Simulation summary

At the SCAN level, ReWTe4 [P-6m2] shows an electronic density of states near the Fermi level (within about 0.2 eV) of 0.517 states/eV per atom.
According to DFT (PBEsol), NiCo [P4/mmm] ((001) biaxial strain, ε∥ = +1.5%, ε⊥ = 0) has a total magnetic moment per atom of 1.12 μB per atom. When unstrained NiCo (Fm-3m) is measured, the saturation moment per atom is 1.2 μB (extrapolated to 0 K and infinite field, magnetic induction).
At the DFT (PBEsol) level, PbSnSi2Ge4 [Fmm2] (under biaxial strain of -1.5% in the (001) plane) shows a lattice parameter a of 8.138 Å, a b of 8.193 Å, a lattice parameter c of 11.99 Å, a D_calc of 5.589 g cm⁻³, an average nearest-neighbor distance ⟨dNN⟩ of 2.488 Å and a shortest Pb–X distance (X in the first shell) of 2.620 Å.
According to GW (G0W0@PBEsol), α-AlNaO2 has a computed bandgap of 7.37 eV.
At the DFT (PBE) level, m-ZrO2 (strained +3.6% in shear between [010] and [001]) shows a strain energy per atom of 3.761 meV per atom and a shearing stress (τ) of 2.750 GPa.
At the DFT (PBEsol) level, Ge5C3 [P3m1] shows an average volume per atom of 15.4 Å³ per atom.
According to r2SCAN meta-GGA, Ti5HfC3N3 [Pm] (strained +3% in shear between [001] and [010]) has an electronic density of states near the Fermi level (within about 0.4 eV) of 0.306 states/eV per atom.
According to optB88-vdW, NbN [Fm-3m] has an average volume per atom of 11.0 Å³ per atom. In experiments on it, the volume is 10.57 Å³/atom (diffraction).